The (110) face of Mg$_3$Nb$_2$O$_8$ (space group C2/m) was studied in r2SCAN, where its surface energy equals 1.07 J/m2.
Within r2SCAN, Tl2HgCdO4 (space group P4/mmm) is found to have a net magnetic moment μ of 0.00 μB/atom.
Within r2SCAN, NiGe$_2$ (space group Fm$\bar{3}$m) is found to have an rms group velocity of electrons at the Fermi energy of 8.59 10⁵ m/s, a ħω_p,a of 6.59 eV, an intraband plasma frequency for b-axis polarisation of 6.59 eV and a plasma frequency along the c axis of 6.59 eV.
Measurements on Al5SiO9.5 (alloy, mullite, Pbam) find a density of 3.1 g/cm³ (single crystal, 298 K). Within r2SCAN, Al$_{10}$Si$_2$O$_{19}$ (space group Pm) is found to have a density of 3.02 g/cm^3, a decomposition energy (negative if stable) of 75 meV atom⁻¹ and a cohesive energy of 6.38 eV atom⁻¹.
Sn$_4$AsSe$_3$ (space group Pm$\bar{3}$m) was studied in r²SCAN+rVV10, where its calculated band gap E$_g$ equals 0.00 eV.
Within r²SCAN+rVV10, the (0001) face of Bi$_3$Po$_4$ (space group R$\bar{3}$m) is found to have a surface energy of 0.22 J/m2.
Within r²SCAN+rVV10, MgBe$_3$Se$_4$ (space group P$\bar{4}$3m) is found to have a net magnetic moment μ of 0.00 μB/atom.
Within r2SCAN, K$_2$SnSi$_3$O$_9$·H$_2$O (space group P2$_1$2$_1$2$_1$) is found to have an atomic volume of 13.2 A^3/atom.
Within r2SCAN, Sc7Ti4N12 (space group P-1) is found to have a modulus of rigidity (G) of 155 GPa and a Young's modulus of 374 GPa.
Within r²SCAN with independent particles and HSE06's gap, at long wavelengths, CrTiTaO$_6$ (space group P312) (gap: HSE06, wavelength: 193, thickness: 500) is found to have an independent-particle refractive index in the long-wavelength limit of 2.35 and a static birefringence Δn (IPA) of 0.048.
Within r2SCAN, WReB (space group Ima2) is found to have a density of 17.77 g/cm^3, a decomposition energy (negative if stable) of 29 meV atom⁻¹, a cohesive energy of 7.50 eV atom⁻¹ and a DOS(E$_F$) of 0.48 per eV per atom.
Within r2SCAN, MgSi$_3$P$_2$ (space group I$\bar{4}$m2) is found to have a density of 2.28 g/cm^3, a decomposition energy (negative if stable) of 84 meV atom⁻¹ and a cohesive energy of 4.02 eV atom⁻¹.
Within r²SCAN+rVV10, C$_2$H$_4$B$_7$N$_7$ (space group Pm) is found to have a modulus of rigidity (G) of 81 GPa and a Young's modulus of 197 GPa.
As measured, EuTiO3 (Pm-3m) has a bulk modulus of 180.9 GPa (cubic perovskite, powder, 300 K, high-pressure x-ray diffraction). cubic EuTiO$_3$ was studied in r2SCAN, where its K$_0$ equals 196 GPa.
Within HSE06, Na$_5$Al(PO$_4$)$_2$F$_2$ (space group P$\bar{3}$) is found to have a calculated band gap E$_g$ of 6.68 eV.
Within r²SCANh, FeMoO3 (space group R-3, #148) is found to have a formation energy of -1.83 eV atom⁻¹.
MgZnAsI (space group P-3m1) was studied in HSE06, where its calculated band gap E$_g$ equals 1.56 eV.
KBaYWO6 (space group F-43m) was studied in HSE06, where its calculated band gap E$_g$ equals 3.94 eV.
Within r2SCAN, Hf$_2$InB$_2$ (space group P$\bar{6}$m2) is found to have a K$_0$ of 157 GPa.
Within DFT (HSE06), rocksalt NiO (start: HSE06) is found to have a bandgap of the HSE06 calculation used as input to G0W0 of 4.45 eV.
Within r²SCAN+D3, Mo4BS8Br3 (space group P-6) is found to have a K$_0$ of 35 GPa.
VTeOF$_7$ (space group Cm) was studied in HSE06, where its calculated band gap E$_g$ equals 4.48 eV.
K8Bi3Ta5O24 (space group Pm-3m) (start: r²SCAN, carriers: electrons) was studied in G0W0 from r²SCAN, where its G₀W₀ conduction-band effective mass in the light-mass direction equals 0.28 m_e, its maximum eigenvalue of the G0W0 electron effective mass tensor equals 0.28 m_e, its assured electron DOS mass m$_{de}$ from one-shot GW equals 0.44 m_e, its n-type Fermi surface complexity factor N$_v$*K* from G0W0 equals 2 and its assured n-type complexity factor calculated with G0W0 equals 2.
Within r²SCAN+rVV10, the (001) face of ScCuAu (space group Cmcm) is found to have a surface energy of 1.70 J/m2.